{"compound": "1T-VSe2", "space_group": "#164", "method": "HSEsol", "total magnetic moment per atom [Bohr magnetons per atom]": 0.34}
{"compound": "NiPt2Co", "space_group": "#10", "system": "+1.2% equibiaxial strain in (001)", "method": "PBEsol", "total magnetic moment per atom [Bohr magnetons per atom]": 0.80}
{"compound": "Au8Cr", "space_group": "#139", "method": "r2SCAN", "total magnetic moment per atom [Bohr magnetons per atom]": 0.49}
{"compound": "Au5Ti", "space_group": "#65", "method": "PBEsol", "total magnetic moment per atom [Bohr magnetons per atom]": 0.09}
{"compound": "VMgO2", "space_group": "#12", "method": "WC", "total magnetic moment per atom [Bohr magnetons per atom]": 0.00}
{"compound": "Au3RhV4", "space_group": "#139", "system": "same cell size and shape as Ta4RhAu3", "method": "optPBE-vdW", "total magnetic moment per atom [Bohr magnetons per atom]": 0.00}
{"compound": "FeAuBi3", "space_group": "P21/m", "method": "HSE06", "total magnetic moment per atom [Bohr magnetons per atom]": 0.53}
{"compound": "BiRh4Mn4Sb3", "space_group": "#215", "method": "AM05", "total magnetic moment per atom [Bohr magnetons per atom]": 1.10}
{"compound": "OsHCl6", "space_group": "#12", "system": "at 2 GPa", "method": "r2SCAN0", "total magnetic moment per atom [Bohr magnetons per atom]": 0.00}
{"compound": "La2Cr2O3Se2", "space_group": "I4/mmm", "method": "PBEsol+U", "remark": "not the ground state", "total magnetic moment per atom [Bohr magnetons per atom]": 0.89}
{"compound": "L21 AlFeCo2", "system": "-2% equibiaxial strain in (001)", "method": "HISS", "total magnetic moment per atom [Bohr magnetons per atom]": 1.33, "expt.": "unstrained AlFeCo2 (Fm-3m): saturation moment per atom 1.35 μB (polycrystal, 4.2 K, SQUID magnetometry)"}
{"compound": "CuCo2Nb", "space_group": "#123", "system": "same cell size and shape as NbRh2Cu", "method": "HSE06", "total magnetic moment per atom [Bohr magnetons per atom]": 0.90}
{"compound": "Heusler AlNi2Mn", "method": "LDA", "total magnetic moment per atom [Bohr magnetons per atom]": 0.94}
{"compound": "Ni2Lu3O6", "space_group": "#139", "system": "same cell size and shape as La3Ni2O6", "method": "r2SCAN", "remark": "doubtful", "total magnetic moment per atom [Bohr magnetons per atom]": 0.12}
{"compound": "ErKS2", "space_group": "#166", "method": "HSE06", "remark": "not the ground state", "total magnetic moment per atom [Bohr magnetons per atom]": 0.75}
{"compound": "Ba2V2Se2OF2", "space_group": "I4/mmm", "system": "+1.5% uniaxial strain along [100], other dimensions held", "method": "HSE06", "remark": "not the ground state", "total magnetic moment per atom [Bohr magnetons per atom]": 0.67}
{"compound": "TiMnF6", "space_group": "#225", "system": "+2% strain along the [111] axis, no transverse cell relaxation", "method": "r2SCAN", "total magnetic moment per atom [Bohr magnetons per atom]": 0.62}
{"compound": "V3Ba2O9", "space_group": "#4", "system": "(001)-plane biaxial strain: +1%, cell clamped out of plane", "method": "BEEF-vdW", "total magnetic moment per atom [Bohr magnetons per atom]": 0.07}
{"compound": "VSnHf2Se8", "space_group": "#156", "method": "rVV10", "total magnetic moment per atom [Bohr magnetons per atom]": 0.09}
{"compound": "DySBr", "space_group": "Pmmn", "method": "r2SCAN+D3(BJ)", "total magnetic moment per atom [Bohr magnetons per atom]": 1.67}
{"compound": "Ba3CoN2O", "space_group": "P4/mmm", "method": "PBEsol", "total magnetic moment per atom [Bohr magnetons per atom]": 0.14}
{"compound": "Ca5VO6", "space_group": "C2/m", "system": "+1% uniaxial strain along [010]", "method": "r2SCANh", "remark": "not the ground state", "total magnetic moment per atom [Bohr magnetons per atom]": 0.25}
{"compound": "Pt2Co5Mn", "space_group": "#139", "method": "PBEsol", "total magnetic moment per atom [Bohr magnetons per atom]": 1.45}
{"compound": "CrTaSiC3", "space_group": "#156", "method": "SCAN+rVV10", "total magnetic moment per atom [Bohr magnetons per atom]": 0.41}
{"compound": "CuAgAsO4", "space_group": "#82", "system": "sheared by +3% between the [100] and [001] axes", "method": "r2SCAN+D3(BJ)", "total magnetic moment per atom [Bohr magnetons per atom]": 0.14}
{"compound": "Pt2WCr", "space_group": "#12", "method": "HISS", "total magnetic moment per atom [Bohr magnetons per atom]": 0.76}
{"compound": "AuNi5", "space_group": "#123", "method": "HSE12s", "remark": "doubtful: the cell isn't fully relaxed", "total magnetic moment per atom [Bohr magnetons per atom]": 0.90}
{"compound": "cubic NiO", "method": "r2SCAN", "remark": "not the ground state", "total magnetic moment per atom [Bohr magnetons per atom]": 1.00}
{"compound": "RuScBa2O6", "space_group": "#166", "system": "same cell size and shape as Ba2LaRuO6", "method": "r2SCAN", "total magnetic moment per atom [Bohr magnetons per atom]": 0.30}
{"compound": "Ba2ErPO6", "space_group": "Fm-3m", "method": "sX-LDA", "total magnetic moment per atom [Bohr magnetons per atom]": 0.30}
{"compound": "CuEuGe3", "space_group": "#107", "method": "HSE06", "total magnetic moment per atom [Bohr magnetons per atom]": 1.39}
{"compound": "CaOsRuO6", "space_group": "P312", "system": "on the lattice of SrOsRuO6", "method": "PBEsol+SOC", "total magnetic moment per atom [Bohr magnetons per atom]": 0.00}